Simulation summary

| formula | space group | case | method | cell volume per atom [Å³ per atom] | experiment |
|---|---|---|---|---|---|
| InSc2N3 | Immm | - | PBEsol | 11.7 | - |
| Ca2TiSnO6 | P4mm | - | PBEsol+U | 12.7 | - |
| B2NSb | R3m | - | r2SCAN | 12.2 | - |
| Hf2AuCuSi4 | P-4m2 | - | PBEsol | 15.6 | - |
| rock-salt germanium(II) sulfide | Fm-3m | - | PBEsol | 18.9 | GeS (Pnma): volume = 20.48 Å³/atom (diffraction) |
| bcc elemental antimony | - | - | PBE+D3(BJ) | 25.7 | Sb (R-3m): volume = 30.21 Å³/atom (299 K, diffraction) |
| Fe3AlB6O15 | R3 | - | PBE+U | 11.2 | - |
| CoNi3B2 | Fmm2 | - | PBE | 8.7 | - |
| HgZn3S4 | Pm | ε_biax = +2% in the (010) plane | Stillinger-Weber (force field) | 21.4 | - |
| TaNbO5 | Pmn21 | - | PET-MAD-S 1.6 (machine-learned potential) | 13.9 | - |
| ScGaInAlO6 | Cm | - | PBEsol | 11.8 | - |
| Al4TeSe2S | P3 | - | MACE-MPA-0+D3(BJ) (machine-learned potential) | 25.2 | - |
| InGa2Sb3 | I-4m2 | +2.4% biaxial strain in the (100) plane | r2SCAN | 32.0 | - |
| SiIn | Fm-3m | - | PET-OMAD-S (machine-learned potential) | 21.5 | - |
| PbTi2HfS6 | P4/mmm | - | PBE | 20.2 | - |
| hafnium titanate (HfTiO4) | P-421m | ε_biax = +2.4% in the (001) plane | SevenNet-0 (machine-learned potential) | 12.1 | - |
| In3AlSbAs3 | P3m1 | - | PBE+D3 | 29.3 | - |
| tellurium(IV) oxide (TeO2) | P43212 | - | PBEsol | 14.4 | volume = 14.70 Å³/atom (diffraction) |
| CaMgCuS3 | P-6 | - | PBE | 21.0 | - |
| HfN | P-6m2 | - | PBE | 12.1 | HfN (Fm-3m): volume = 11.53 Å³/atom (diffraction) |
| NiAgAl6 | P-6m2 | - | EAM (force field) | 17.8 | - |
| RbAu3AsI | P3m1 | - | PET-OMat-S (machine-learned potential) | 35.3 | - |
| Al4Zr2C5 | R-3m | ε_biax = +0.75% in the (0001) plane | PBEsol | 12.0 | unstrained Al4Zr2C5 (R3m): volume = 11.86 Å³/atom (diffraction) |
| BST 50/50 (BaSrTi2O6) | Fm-3m | - | PBEsol | 12.3 | - |